First-principles data

Compound  Symmetry  System  experimental value  Method  Volume [Å³ per atom]
yttrium orthoaluminate perovskite  -  uniaxial [100] strain of -1.2%  unstrained YAlO3 (P63/mmc): volume 12.34 Å³/atom (diffraction)  SevenNet-l3i5 (machine-learned potential)  10.4
La3Cd2  I4/mmm  -  -  HSEsol  30.8
PbZnBr<sub>2</sub>I<sub>2</sub>  C2/m, monoclinic  -  -  r2SCAN+D3(BJ)  33.7
CaCoS2O8  C2/m  -  -  PET-OMat-S (machine-learned potential)  12.9